[PBE] TiMoFe2 [P4/mmm], (110) surface, 8.3 Å film: net magnetic moment μ = 0.39 μ_B/atom
[rev-vdW-DF2] VCo3 [I4/mmm, #139]: net magnetic moment μ = 0.45 μ_B/atom
[LDA] Ti2Cu(100) surface [I4/mmm, #139], 7.2 Å thick: density of states within about 0.2 eV of the Fermi energy = 1.225 states/eV per atom
[LDA] RhCo(11-20) surface [P-6m2, #187], 8.0 Å thick (remark: doubtful: it includes the strain energy of another functional's geometry): γ_surf = 2.88 J/m^2
[PBE] MgZnSSe [P3m1], neutral Se vacancy (next to 4 Mg), 48-atom cell: average outward movement of the atoms coordinating the defect site = -0.277 angstrom, largest atomic shift in the host crystal = 0.291 angstrom
[MACE-MPA-0 (machine-learned potential)] Cd2PCl [R3m, #160]: volume = 29.2 A^3/atom
[r2SCAN+rVV10] tr6-CaSi2(11-20) surface, 7.7 Å thick: density of states within about 0.2 eV of the Fermi energy = 0.254 states/eV per atom
[PBEsol] SnS2 [I41/amd]: theoretical maximum gap around the Fermi energy = 1.107 eV, theoretical occupied-unoccupied gap = 1.107 eV [measured: SnS2 (2H, P-3m1): band gap = 2.2 eV (indirect)]
[PBE] ZrNi4As2 [P42/mnm]: density of states within about 0.4 eV of the Fermi energy = 0.719 states/eV per atom
[PBEsol] luzonite-type In0.25Ga0.75As: unit cell dimension a = 5.767 angstrom, theoretical density = 5.400 g/cc, mean nearest-neighbor separation = 2.483 angstrom, avg. distance from Ga to its 4 NNs = 2.467 angstrom
[r²SCAN] Sc2AlN3 [I4/mmm]: second-order elastic constant C44 = 195.8 GPa
[HSE06@PBE] ZnSiN2(11-20) surface [R3m, #160], 6.1 Å thick: theoretical smallest direct gap = 2.856 eV
[r²SCAN] TaMoC2(100) surface [Imm2, #44], 8.8 Å thick: E_vac − EF = 4.02 eV
[BLYP] vacancy-ordered double perovskite Cs2PtBr6(110) surface [Fm-3m, #225], 11.3 Å thick (remark: doubtful: it includes the strain energy of another functional's geometry): γ_surf = 0.04 J/m^2
[mBJ] InGa5As2Sb4 [P1, #1]: theoretical occupied-unoccupied gap = 0.079 eV
[PBE] Zn6P3ICl2, two-dimensional crystal (remark: doubtful: it includes the strain energy of another functional's geometry): mixing enthalpy ΔH_mix with respect to Zn2PI and Zn2PCl in the same 2D structure = -9.273 meV/atom
[PBEsol] ordered PbS0.5Se0.5 [P2/m, #10], neutral sulfur vacancy (V_{S}) (site 1 of 2), 24-atom simulation cell: average outward movement of the atoms coordinating the defect site = -0.051 angstrom, largest atomic shift in the host crystal = 0.104 angstrom
[PBEsol] BiS2(001) surface [C2/m, #12], 22.0 Å thick: E_vac − E_VBM = 5.02 eV
[HSE06@PBE] half-Heusler LiMgP [F-43m]: theoretical energy band gap = 2.21 eV [measured: band gap = 2.43 eV (optical)]
[PBEsol] Ga2AlN2As [P3m1, #156]: unit cell dimension a = 3.342 angstrom, cell parameter along the c axis = 8.757 angstrom
[PBEsol] NiTe2, (10-10) slab, film thickness ~10 Å: unit cell dimension a = 3.828 angstrom, unit cell dimension b = 5.151 angstrom, mean nearest-neighbor separation = 2.501 angstrom
[PBE] Li2MgPb [P63/mmc], (0001) surface, 8.6 Å film (remark: doubtful: it includes the strain energy of another functional's geometry): γ_surf = 0.28 J/m^2
[r²SCAN] WN(10-10) surface [P6_3mc, #186], 5.0 Å thick: theoretical energy band gap = 0.00 eV
[r²SCAN] SrCa5 [C2/m, #12]: density of states within about 0.4 eV of the Fermi energy = 1.100 states/eV per atom
[rev-vdW-DF2] CrOBr [Pmmn, #59]: unit cell dimension a = 3.286 angstrom, unit cell dimension b = 3.852 angstrom, cell parameter along the c axis = 8.237 angstrom [measured: a = 3.232, b = 3.863, c = 8.36 Å (diffraction, on the paper's own axes)]
[LDA] Nb3Mo4(001) surface [C2/m, #12], 7.1 Å thick (remark: doubtful: it includes the strain energy of another functional's geometry): γ_surf = 3.46 J/m^2
[LDA] ordered In0.75Ga0.25Te [Pm, #6], two-dimensional crystal, 2-layer: theoretical energy band gap = 0.84 eV
[LDA] Cd3Br4Cl2 [P-1, #2], two-dimensional crystal, 2-layer: theoretical energy band gap = 3.10 eV
[PET-MAD-S 1.6 (machine-learned potential)] NbMo2 [P-3m1]: formation energy per atom = 0.34 eV atom⁻¹
[LDA] rock-salt CaSe [Fm-3m, #225], arsenic substituting for selenium (As_{Se}), 1 of 16 replaced (remark: doubtful: the moment doesn't fit the electron count, so bands are partly filled on this k-mesh): net magnetic moment of the simulation cell (spin only) = 0.778 μ_B, largest atomic spin magnetic moment = 0.368 μ_B
[rigid-ion Morse (force field)] Ti2GeO6 [C2] (remark: doubtful): bulk modulus B = 97 GPa
[r²SCAN] Mo2N(11-20) surface [R-3m, #166], 4.4 Å thick: density of states within about 0.2 eV of the Fermi energy = 0.706 states/eV per atom